First-principles data

At the B3LYP level, NaCl-type sodium bromide shows an elastic stiffness coefficient c$_{33}$ of 36.4 GPa, an elastic stiffness coefficient c$_{44}$ of 10.6 GPa and an elastic stiffness coefficient c$_{66}$ of 10.6 GPa. Experiment gives NaBr (Fm-3m) a C44 of 9.98 GPa (300 K).
At the BEEF-vdW level, SrBi$_2$O$_6$ (P$\bar{3}$1m) shows a lattice parameter a of 5.674 angstrom and a lattice parameter c of 5.460 angstrom. Experiment gives it a = 5.541, c = 5.34 Å (diffraction).
According to GGA-PBEsol, L12 uranium trialuminide has a volume per atom of 18.8 A^3/atom. Measurements on UAl3 (Pm-3m) find a volume of 19.23 Å³/atom (diffraction).
According to vdW-DF3-opt2, GdFe3(BO3)4 (R32) has a volume per atom of 10.1 A^3/atom. In experiments on it, the volume is 9.87 Å³/atom (297 K, diffraction).
At the BLYP level, B1 lithium chloride shows a zone-center TO phonon frequency of 116 1/cm. Measurements on it find a zone-centre TO phonon of 191 cm⁻¹ (infrared reflectivity oscillator fit).
At the LAK level, Ag2WO4 (Pnn2) shows a formation enthalpy of -1.58 eV atom⁻¹. Experiment gives Ag2WO4 (phase not stated) a formation enthalpy of -221.2 kcal/mol (298 K).
According to r²SCAN, lanthanum tetraboride (LaB$_4$) (P4/mbm) has a lattice parameter a of 7.322 angstrom and a lattice parameter c of 4.189 angstrom. When it is measured, a = 7.324, c = 4.181 Å (UB4 type, powder, 298 K, X-ray diffraction).
At the mTASK level, Tl2TeBr6 (P4/mnc) (on the r2SCAN+rVV10 structure) shows a computed E$_g$^dir of 3.03 eV. In experiments on it, the optical gap is 2.06 eV (optical).
According to vdW-DF3-opt2, vanadium(III) oxychloride (VOCl) (Pmmn) has a V spin magnetic moment m$_s$ of 1.16 μB. Measurements on it find an ordered moment of 1.48 μB (orthorhombic, for V, 4 K).
According to HSE, B2 LuIr (Pm-3m) has a formation enthalpy of -1.01 eV atom⁻¹. Measurements on it find a formation enthalpy of -171 kJ/mol, or -0.886 eV/atom (298 K, high temperature calorimetry).
At the BLYP level, CuF (F-43m) shows a formation enthalpy of -0.98 eV atom⁻¹.
At the PBE0 level, hcp magnesium (P6$_3$/mmc) shows a lattice parameter a of 3.197 angstrom and a lattice parameter c of 5.130 angstrom. When it is measured, a = 3.21, c = 5.21 Å (hcp, 298 K).
According to HSE06+D3, B2 ScPt has a formation enthalpy of -1.37 eV atom⁻¹. Experimentally, it has a formation enthalpy of -209.6 kJ/mol.
At the GGA-PBEsol level, tetragonal CsO2 (I4/mmm) shows a lattice parameter a of 4.322 angstrom and a lattice parameter c of 7.168 angstrom. As measured, it has a = 6.28 Å (tetragonal, powder X-ray diffraction).
At the r2SCAN+U with independent particles and r2SCAN+U's gap level, alpha′-NaV$_2$O$_5$ (r2SCAN+U relaxed structure) (remark: at long wavelengths) shows a refractive index (RI) of 2.74 and a birefringence δ of 1.44.
At the vdW-DF-cx level, antimony telluroiodide (SbTeI) (C2/m) shows a volume per atom of 34.3 A^3/atom. Experiment gives it a volume of 34.63 Å³/atom (diffraction).
According to HSE06+D3, CuN3 (I41/a) has an electronic dielectric constant of 4.05.
According to PBE+D3, orthorhombic CsPbBr3 (Pnma) has a formation enthalpy of -1.32 eV atom⁻¹.
At the BLYP level, La2O2Te (I4/mmm) shows a formation enthalpy of -3.11 eV atom⁻¹.
According to HSE06+D3, BaEr$_2$ZnO$_5$ (Pnma) (remark: 4f levels left out) has a computed band gap of 4.75 eV.
At the LDA level, B1 strontium sulfide (remark: without LO-TO splitting) shows a highest optical phonon frequency at Γ of 193 1/cm. Measurements on it find a zone-centre TO phonon of 194 cm⁻¹ (NaCl type).
According to GGA-PBEsol, rocksalt tin telluride has a lattice parameter a of 6.287 angstrom. As measured, it has a = 6.33 Å (rock-salt, 300 K).
According to GGA-PBE, melilite-type Ca$_2$ZnSi$_2$O$_7$ has a computed E$_g$^dir of 4.36 eV.
At the GGA-PBE level, α-vanadium pentoxide (Pmmn) shows a formation enthalpy of -2.29 eV atom⁻¹. In experiments on it, the formation enthalpy is -370.6 kcal/mol (298.15 K).